Calculated properties

formula & space group & method & enthalpy of formation [eV/atom] & experiment \\
\hline
F$_{3}$GaLi & No. 162 & DFT (r2SCAN) & -2.82 & - \\
PbIn2Te4 & R-3m & r²SCAN+rVV10 & -0.39 & - \\
CuLuSi & No. 194 & DFT (r2SCAN) & -0.69 & - \\
Rb2ScInO4 & P-3m1 & DFT (r2SCAN) & -2.33 & - \\
NaS$_{2}$Sb & No. 43 & r²SCAN+rVV10 & -0.80 & - \\
B$_{4}$CaMg$_{6}$Zr & No. 156 & DFT (PBEsol) & -0.28 & - \\
AlLiPt$_{2}$ & No. 139 & DFT (r2SCAN) & -1.01 & - \\
Br$_{3}$RbTl & No. 225 & r²SCAN+rVV10 & -1.20 & - \\
CeHg3Se2F6 & P-3m1 & r²SCAN+D4 & -2.14 & - \\
C$_{2}$ReSc$_{2}$ & No. 12 & r²SCAN+rVV10 & -0.56 & - \\
B$_{2}$CsO$_{6}$Pa & No. 31 & DFT (r2SCAN) & -3.00 & - \\
Mg$_{2}$S$_{3}$Y & No. 12 & DFT (r2SCAN) & -1.75 & - \\
B$_{3}$O$_{6}$Y & No. 5 & DFT (PBEsol) & -2.79 & - \\
LaO$_{6}$TiV & No. 8 & DFT (r2SCAN) & -3.18 & - \\
O$_{3}$PbRa & No. 221 & DFT (r2SCAN) & -1.85 & - \\
hexagonal CuSe & - & r²SCAN+rVV10 & -0.17 & formation enthalpy -39.6 kJ/mol (at 298 K, by calorimetry) \\